DFT results

## Al5GaAs4Sb2 (Cm)
PET-OMat-S (machine-learned potential) results
ΔEf: -0.34 eV atom⁻¹

## IrO2 (Pa-3)
vdW-DF2 results
remark: doubtful: it includes the strain energy of another functional's geometry
ΔEf: -0.98 eV atom⁻¹
measured: IrO2 (P42/mnm): formation enthalpy = -243 kJ/mol (298 K, Barin thermochemical tables)

## ZrGe2Si3N8 (C2/m)
rSCAN results
remark: doubtful: it includes the strain energy of another functional's geometry
ΔEf: -0.68 eV atom⁻¹

## Ta3Te5S, two-dimensional (2D) nanosheet
DFT (PBEsol) results
ΔEf: -0.41 eV atom⁻¹